DFT results

ordered InP$_{0.625}$As$_{0.375}$ (Cm, No. 8); N12-SX; theoretical width of the largest electronic gap close to E$_F$ 1.135 eV; theoretical gap between the highest occupied and lowest unoccupied levels 1.135 eV
ordered PbS$_{0.5}$Se$_{0.25}$Te$_{0.25}$ (Pm, No. 6), neutral Se vacancy, 32-atom cell; vdW-DF-C09; theoretical width of the largest electronic gap close to E$_F$ 0.213 eV; theoretical gap between the highest occupied and lowest unoccupied levels 0.213 eV
Mo1 O5 V1 (P4/n, No. 85), vanadium-site Sb, 1 in 4; r2SCAN+rVV10 (remark: doubtful); theoretical width of the largest electronic gap close to E$_F$ 0.902 eV; vs lab value: undoped Mo1 O5 V1 (P4/n): optical gap 0.9 eV (direct allowed extrapolation, lower of two edges, photoacoustic spectroscopy)
ordered Mg$_{0.25}$Cd$_{0.25}$Zn$_{0.5}$Te (Pm, No. 6); DSH; theoretical width of the largest electronic gap close to E$_F$ 2.437 eV; theoretical gap between the highest occupied and lowest unoccupied levels 2.437 eV
B2 Na2 Se7 (P-1, No. 2), neutral O interstitial, 44-atom cell; DD-r2SCANH; theoretical width of the largest electronic gap close to E$_F$ 2.865 eV; theoretical gap between the highest occupied and lowest unoccupied levels 2.865 eV
Al1 In5 P6 (C2, No. 5), P-site Te (site 3 of 3), 1 in 18; HSE06 hybrid DFT; theoretical width of the largest electronic gap close to E$_F$ 1.569 eV; theoretical gap between the highest occupied and lowest unoccupied levels 0.000 eV
Mn1 S1 (I-4m2, No. 119); DFT-LDA; theoretical width of the largest electronic gap close to E$_F$ 0.928 eV; theoretical gap between the highest occupied and lowest unoccupied levels 0.928 eV
Ba2CdTeO6 (R-3); GAM; theoretical width of the largest electronic gap close to E$_F$ 1.573 eV; theoretical gap between the highest occupied and lowest unoccupied levels 1.573 eV; vs lab value: Ba2CdTeO6 (I4/m): band gap 3.3 eV (powder, diffuse reflectance)
Ba2ScSbO6 (Fm-3m), S substituting for O, 1 in 24; RS-DDH; theoretical width of the largest electronic gap close to E$_F$ 5.090 eV; theoretical gap between the highest occupied and lowest unoccupied levels 5.090 eV; vs lab value: undoped Ba2ScSbO6 (Fm-3m): band gap 4.2 eV (powder, diffuse reflectance)
cubic BAs (F-43m), In substituting for B, 1 in 27; HSE06 hybrid DFT; theoretical width of the largest electronic gap close to E$_F$ 1.663 eV; theoretical gap between the highest occupied and lowest unoccupied levels 1.663 eV; vs lab value: undoped BAs (F-43m): band gap 1.8 eV (approximate value)
stannite Cu$_2$HgSnS$_4$, Cu-site Al, 1 in 8; HSE06 hybrid DFT (remark: doubtful); theoretical width of the largest electronic gap close to E$_F$ 0.495 eV; vs lab value: undoped Cu2HgSnS4 (I-42m): band gap 0.9 eV (powder, diffuse reflectance)
Sr3V2O8 (R-3m), P substituting for V, 1 in 8; N12-SX; theoretical width of the largest electronic gap close to E$_F$ 5.410 eV; theoretical gap between the highest occupied and lowest unoccupied levels 5.410 eV; vs lab value: undoped Sr3V2O8 (R-3m): band gap 3.45 eV (powder, 295 K, UV-visible diffuse reflectance)
Ge5 Si8 Sn1 (Cm, No. 8); HLE17; theoretical width of the largest electronic gap close to E$_F$ 0.869 eV; theoretical gap between the highest occupied and lowest unoccupied levels 0.869 eV
Al6 As1 N3 P2 (Pm, No. 6), neutral N on the P site (site 1 of 2), 24-atom cell; r2SCAN+rVV10; theoretical width of the largest electronic gap close to E$_F$ 0.221 eV; theoretical gap between the highest occupied and lowest unoccupied levels 0.221 eV
Sb1 Sc1 Se2 Te1, Te-site S (next to 3 Sb) in a sheet, 1 in 6; HSE06 hybrid DFT; theoretical width of the largest electronic gap close to E$_F$ 1.432 eV; theoretical gap between the highest occupied and lowest unoccupied levels 1.432 eV
Sn2SSe3 (P1), Te substituting for Se (site 5 of 6), 1 in 12; RS-DDH; theoretical width of the largest electronic gap close to E$_F$ 1.058 eV; theoretical gap between the highest occupied and lowest unoccupied levels 1.058 eV